Calculated properties

1. cubic diamond (C): rVV10 isotropic Poisson ratio (VRH) 0.071, HV (empirical estimate) 77.11 GPa, longitudinal sound velocity vl (polycrystalline) 17.87 km s⁻¹, isotropic aggregate VS 12.14 km s⁻¹, Debye temperature from elastic constants 2199 K [observed: Poisson's ratio = 0.07 (diamond, CVD), Vickers hardness = 10000 kgf/mm², or 98.067 GPa (diamond, natural), longitudinal speed of sound = 18.1 km/s (diamond, 298 K), transverse speed of sound = 12.3 km/s (diamond), Debye temperature = 1860 K (diamond, approximate)]
2. Mo2GaC MAX phase, -1.2% biaxial strain in the (11-20) plane: DFT (r2SCAN) lattice strain perpendicular to the (11-20) planes 1.161 %
3. GeSc2Te4 in Cmme: DFT (r2SCAN) (remark: doubtful: it includes the strain energy of another functional's geometry) energy relative to the ordered I-4m2 structure 8.609 meV/atom
4. BaSrFeBiO6 in F-43m, no. 216, +3.6% biaxial strain in the (001) plane: DFT (PBEsol) (remark: not the ground state) V/N 14.4 Å^3/atom
5. cuprite (Cu2O), +0.75% biaxial strain in the (001) plane: PET-OMat-S (machine-learned potential) E_strain -0.149 meV/atom, mean biaxial stress (tension positive) -0.194 GPa
6. ordered HfGe0.5Si0.5O4 in Cmm2, no. 35: DFT (PBE) V/N 10.7 Å^3/atom
7. La2PdNiGa4 in Amm2, no. 38: DFT (PBEsol) distance from lanthanum to the furthest atom in its first coordination sphere 3.418 Å
8. InGa3Al2P6 in Pm, no. 6, +0.5% uniaxial strain along [010]: DFT (r2SCAN) average electron effective mass 0.31 m₀
9. rock-salt ZnO in Fm-3m, no. 225: PBE+D3(BJ) average electron effective mass 0.18 m₀ [observed: ZnO (P63mc): electron mass = 0.286 m_e (cyclotron mass at 117 meV photon energy, cyclotron resonance)]
10. CoFePt2Ni4 in Pmmm, no. 47: MACE-MPA-0 (machine-learned potential) V/N 12.4 Å^3/atom
11. ordered AlAs0.5Sb0.5 in F-43m, no. 216: HSE06@PBE computed bandgap energy 1.15 eV
12. Ba2SrTi3O9 in P4/mmm, no. 123, -3% uniaxial strain along [100]: DFT (r2SCAN) (remark: doubtful) hole effective mass (harmonic mean over directions) 1.215 m₀
13. Ti2NbCo8Cu in Pmm2, +2% biaxial strain in the (001) plane: MS2 average DOS within approximately ±0.4 eV of the Fermi level 1.285 states/eV per atom
14. Pd in Fm-3m, no. 225: DFT (PBEsol) incompressibility 204 GPa [observed: bulk modulus = 189 GPa (isothermal)]
15. ordered Zr0.5Ti0.5Si in Pmn21, no. 31: DFT (r2SCAN) average DOS within approximately ±0.2 eV of the Fermi level 0.276 states/eV per atom
16. ZrNb3 in Cmmm, no. 65: PBEsol+SOC average DOS within approximately ±0.2 eV of the Fermi level 1.591 states/eV per atom, average electron speed at the Fermi level 3.564 10⁵ m/s
17. InGa4AlAs6 in R3, no. 146: DFT (PBEsol) computed bandgap energy 0.31 eV
18. MnFe3 in P-6m2: DFT (r2SCAN) average DOS within approximately ±0.2 eV of the Fermi level 1.167 states/eV per atom, relative energy vs. the C2/m polymorph -84.58 meV/atom
19. SiC in P-6m2, +3.6% biaxial strain in the (0001) plane: DFT (LDA) average electron effective mass 0.31 m₀ [observed: unstrained SiC (alpha, wurtzite, P63mc): electron mass = 0.6 m_e (300 K)]
20. Sc2Ga in P63/mmc, no. 194: PET-MAD-S 1.6 (machine-learned potential) polycrystalline shear modulus in the Voigt-Reuss-Hill approximation 47.31 GPa, polycrystalline Young's modulus (Hill) 117.8 GPa, C11 147.7 GPa, C12 66.31 GPa, C13 35.98 GPa, C33 128.5 GPa
21. ordered Ge0.5Si0.5O2 in Pnc2, no. 30: DFT (PBE) ΔEf -2.00 eV/atom
22. BaAu2Se2 in I4/mmm, no. 139: DFT (LDA) V/N 23.2 Å^3/atom
23. Ti2S3O in Amm2, -0.8% uniaxial strain along [010]: DFT (PBEsol) V/N 16.1 Å^3/atom
24. KRbCr2O3 in R-3m, no. 166, at 3 GPa: DFT (r2SCAN) magnetic moment 1.11 Bohr magnetons per atom
25. Mn2AsBr in P3m1, no. 156, at 4 GPa: revPBE magnetic moment 0.00 Bohr magnetons per atom
26. AlBN2 in P-4m2, no. 115, -1.2% biaxial strain in the (001) plane: LDA (VWN) computed bandgap energy 3.08 eV
27. Mg3Cd3S5Se in P3m1, no. 156: PET-OMAD-S (machine-learned potential) C44 41.26 GPa
28. ReCrO4 in C2/m, no. 12: PBE+U computed lowest unoccupied minus highest occupied band energy on the Brillouin-zone sampling grid (can exceed the band gap, 0 if smaller than 0.1 eV) 0.00 eV
29. α-Sn in Fd-3m, no. 227, at 3 GPa: GFN1-xTB (tight binding) V/N 32.9 Å^3/atom [observed: Sn (Fd-3m) at ambient pressure: volume = 34.19 Å³/atom (diffraction)]
30. CsLiGe2 in Imm2: DFT (PBE) computed direct gap Eg,dir 0.545 eV
31. InGa2N3 in Cm, no. 8, -3% uniaxial strain along [010], other dimensions held: HSE06@PBE computed direct gap Eg,dir 1.775 eV
32. 2H delafossite CuGaO2: HSE03 computed bandgap energy 2.19 eV [observed: CuGaO2 (delafossite): optical gap = 3.6 eV (direct absorption edge)]